Simulation summary

* silver sesquioxide in Fdd2, no. 43: r2SCAN+rVV10 theoretical minimum direct band gap 0.87 eV
* ZrSnSe$_3$ in Pnma, no. 62: HSE06+D3 theoretical minimum direct band gap 1.02 eV, calculated density 5.88 g cm⁻³, E$_{compound}$ − E$_{competing}$ phases 10 meV per atom [measured: band gap = 1.0 eV (orthorhombic needle-like phase, single crystal, 300 K, spectroscopic ellipsometry)]
* TlCdO$_2$Cl in C2/m, no. 12: HSE06 theoretical minimum direct band gap 1.40 eV, calculated density 6.94 g cm⁻³, E$_{compound}$ − E$_{competing}$ phases 76 meV per atom
* TbGaF$_6$ in Fm$\bar{3}$m, no. 225: PBE (remark: 4f levels left out) theoretical minimum direct band gap 6.43 eV
* KNaSb$_2$O$_6$ in I$\bar{4}$2m, no. 121: HSE06 theoretical minimum direct band gap 1.85 eV
* AgBiSBr$_2$ in Cmcm, no. 63: HSE06 theoretical minimum direct band gap 1.32 eV
* AlSeBr7 in R3m: HSE06 theoretical minimum direct band gap 2.46 eV
* NaCuBr$_4$ in P$\bar{1}$, no. 2: HSE06 theoretical minimum direct band gap 1.03 eV
* MnBO$_3$ in C2/c, no. 15: HSE06 theoretical minimum direct band gap 2.91 eV, calculated density 4.17 g cm⁻³
* ordered Ba₀.₅Sr₀.₅HfO₃ in No. 44: HSE06 theoretical minimum direct band gap 5.58 eV
* LiBeBO$_3$ in P$\bar{6}$c2, no. 188: HSE06 theoretical minimum direct band gap 6.90 eV
* Ba$_5$In$_4$Te$_4$S$_7$ in Imm2, no. 44: HSE06 theoretical minimum direct band gap 2.05 eV [measured: band gap = 2.13 eV (optical absorption edge)]